First-principles data

crystal, symmetry, system, method, remark, result, experiment
ZnAlSbTe, "R3m, No. 160", "Va_Al^{×} defect, Al-rich limit", r2SCAN+rVV10, -, ΔEf 3.17 eV, -
AuSi29N40(010) surface, "P1, No. 1", -, r²SCAN, may be polar, surface energy γ 2.22 J/m², -
HfZnGe2(112) surface, "P4/nmm, No. 129", -, RPBE, -, Ead of N using RPBE -0.04 eV, -
Nb3Mo2Ru(203) surface, "P4/mmm, No. 123", -, r²SCAN, -, surface energy γ 2.95 J/m², -
BiAuO2, "Cmcm, No. 63", -, HSE, -, magnetization M 0.00 μB per atom, -
Ba2RhCu, P63/mmc, (0001) surface, r²SCAN, -, "r2SCAN E_ads(N2, molecular) -0.19 eV", -
Zr3GaC2, P63/mmc, -, r²SCAN, -, shear elastic modulus 112 GPa; Young's modulus 271 GPa, -
B2 PdAl, -, -, GGA-PBEsol, -, K0 172 GPa, -
Zr2O, P42/mnm, no spin, r²SCAN, -, formation energy per atom -1.93 eV/atom, -
YHf3N4, P63/mmc, -, r²SCAN, -, K0 243 GPa, -
Ti4VSiSb2, "I4/mcm, No. 140", -, r2SCAN+rVV10, -, magnetization M 0.00 μB per atom, -
CaSmAlO4(110) surface, "I4mm, No. 107", -, r²SCAN, -, surface energy γ 1.47 J/m², -
Gd2Tl(11-20) surface, "P63/mmc, No. 194", -, r²SCAN, -, vacuum work function 3.36 eV, -
V6GaSn(100) surface, "Pm-3, No. 200", -, r²SCAN, -, surface energy γ 1.96 J/m², -
La5PSe4, R-3m, -, r2SCAN+rVV10, -, cell volume per atom 28.0 A^3/atom, -
ScTaC2, "R-3m, No. 166", -, r²SCAN, -, formation energy per atom -0.83 eV/atom, -
Sr9Cu2Zn4O14, "C2/m, No. 12", -, HSE, -, magnetization M 0.00 μB per atom, -
La2Rh4SnSb3, "P-4m2, No. 115", -, r2SCAN+rVV10, -, calculated VBM–CBM gap 0.00 eV, -
gadolinium tritelluride, "Cmcm, No. 63", -, optB86b-vdW, -, density 7.44 g cm⁻³; formation energy ΔEcp relative to the most competing phases -14 meV per atom; N(EF) 0.26 per eV per atom, -
TiCu3Al, "R-3m, No. 166", -, r²SCAN, -, "site magnetic moment (max.) 0.66 μB; μ_0M_s 0.20 T; abs((N_↑ − N_↓)/(N_↑ + N_↓)) at EF 13 %; lowest energy among non-FM spin configurations, referenced to FM 6 meV per magnetic atom", -
ordered Cd0.125Zn0.875Se, "F-43m, No. 216", -, HSE, -, calculated VBM–CBM gap 2.27 eV, -
Ag2ZnGeTe4, I-4, start: r²SCAN, GW (G₀W₀@r2SCAN), -, calculated VBM–CBM gap 0.84 eV, -
BTON, "P4/mmm, No. 123", -, HSE, -, calculated VBM–CBM gap 1.53 eV, "BaTaO2N (cubic perovskite, Pm-3m): band gap = 1.8 eV (powder, diffuse reflectance)"
GaZr4Se8, R-3m, -, r²SCAN, -, density 5.05 g cm⁻³; formation energy ΔEcp relative to the most competing phases 37 meV per atom; cohesive energy Ec 4.95 eV/atom; N(EF) 0.36 per eV per atom, -
ordered Mg0.5Hg0.5SnP2, "I-4, No. 82", -, derived from a search for surface states (r2SCAN+rVV10), may differ on a face or cut of like energy, semilocal Eg(surface)/Eg(bulk) 66 %, -
Ba5Au2O8, "I4/mmm, No. 139", -, r2SCAN+rVV10, -, cell volume per atom 17.2 A^3/atom, -
AlB2-type hafnium diboride, -, -, r²SCAN, -, mean surface energy of the equilibrium morphology 3.18 J/m²; equilibrium morphology flatness 1.02; elongation of the equilibrium morphology 1; ECS sphericity 0.94; E_form (5 nm NP) -0.819 eV/atom, -
orpiment (As2S3), P21/c, -, r2SCAN+rVV10, -, density 3.46 g cm⁻³; formation energy ΔEcp relative to the most competing phases -27 meV per atom; cohesive energy Ec 3.24 eV/atom, density = 3.43 g/cm³ (monoclinic); As2S3 (phase not stated): cohesive energy = 3.32 eV per atom (heats of formation)
Ni47Ge16P, I4/mmm, -, r²SCAN, -, cell volume per atom 11.1 A^3/atom, -
Sc3Mg4Al, "Immm, No. 71", -, r²SCAN, -, density 2.45 g cm⁻³; formation energy ΔEcp relative to the most competing phases 29 meV per atom; cohesive energy Ec 2.95 eV/atom; N(EF) 0.68 per eV per atom, -
ZrTaCu, "P4/nmm, No. 129", -, r²SCAN, -, density 10.62 g cm⁻³; formation energy ΔEcp relative to the most competing phases 65 meV per atom; cohesive energy Ec 5.89 eV/atom; N(EF) 0.86 per eV per atom, -
Zr3CTe, Pnma, -, r2SCAN+rVV10, -, shear elastic modulus 77 GPa; Young's modulus 196 GPa, -